Volume: calculated and measured

### antifluorite K2Se (Fm-3m)
| source | value | notes |
|---|---|---|
| r2SCAN | 37.8 Å³/atom | calculated |
| PBE0 | 38.06 Å³/atom | calculated |
| LDA | 34.5 Å³/atom | calculated |
| HSE06 | 38.1 Å³/atom | calculated |
| PBE | 38.72 Å³/atom | calculated |
| expt. | 37.69 Å³/atom | diffraction |

### SrSeO3 (P21/m)
| source | value | notes |
|---|---|---|
| HSE06 | 15.51 Å³/atom | calculated |
| PBE | 16.06 Å³/atom | calculated |
| r2SCAN | 15.31 Å³/atom | calculated |
| PET-MAD-S 1.6 (machine-learned potential) | 15.32 Å³/atom | calculated |
| PBEsol | 15.04 Å³/atom | calculated |
| expt. | 15.29 Å³/atom | 295 K, diffraction |

### C6H8Li2O10S2 (P-1)
| source | value | notes |
|---|---|---|
| r2SCAN+rVV10 | 9.68 Å³/atom | calculated |
| expt. | 10.09 Å³/atom | 295 K, diffraction |

### CaC2 (P-1)
| source | value | notes |
|---|---|---|
| WC | 15.59 Å³/atom | calculated |
| PBEsol | 15.4 Å³/atom | calculated |
| PET-OMAD-S (machine-learned potential) | 15.49 Å³/atom | calculated |
| r2SCAN+rVV10 | 15.81 Å³/atom | calculated |
| LDA | 14.78 Å³/atom | calculated |
| expt. | 16.32 Å³/atom | diffraction |

### LiAlMo2O8 (P-1)
| source | value | notes |
|---|---|---|
| HSE06 | 12.63 Å³/atom | calculated |
| HSEsol | 12.17 Å³/atom | calculated |
| r2SCAN+rVV10 | 12.21 Å³/atom | calculated |
| r2SCAN | 12.48 Å³/atom | calculated |
| expt. | 12.83 Å³/atom | diffraction |

### C16H6O8Pb2 (C2/m)
| source | value | notes |
|---|---|---|
| r2SCAN+rVV10 | 10.86 Å³/atom | calculated |
| expt. | 11.31 Å³/atom | 298 K, diffraction |

### C6H22BiCl6N3O (P-1)
| source | value | notes |
|---|---|---|
| r2SCAN+rVV10 | 10.84 Å³/atom | calculated |
| expt. | 11.29 Å³/atom | 296 K, diffraction |

### RhSn2 (I4/mcm)
| source | value | notes |
|---|---|---|
| LDA | 18.92 Å³/atom | calculated |
| HSE06 | 19.41 Å³/atom | calculated |
| r2SCAN | 19.7 Å³/atom | calculated |
| PBE | 20.25 Å³/atom | calculated |
| PBEsol | 19.37 Å³/atom | calculated |
| expt. | 19.25 Å³/atom | diffraction |
| expt. | 19.37 Å³/atom | diffraction |

### C11H4O3S2 (P21)
| source | value | notes |
|---|---|---|
| r2SCAN+rVV10 | 11.62 Å³/atom | calculated |
| expt. | 12.20 Å³/atom | 173 K, diffraction |

### Cs4Fe3F10 (Cmce)
| source | value | notes |
|---|---|---|
| r2SCAN+U | 18.95 Å³/atom | calculated |
| expt. | 19.10 Å³/atom | diffraction |

### Hg2PO3F (Ibam)
| source | value | notes |
|---|---|---|
| r2SCAN+rVV10 | 17.28 Å³/atom | calculated |
| r2SCAN | 17.77 Å³/atom | calculated |
| expt. | 17.48 Å³/atom | 298 K, diffraction |

### C6H6BrNO2 (P21/c)
| source | value | notes |
|---|---|---|
| r2SCAN+rVV10 | 10.61 Å³/atom | calculated |
| expt. | 11.33 Å³/atom | 293 K, diffraction |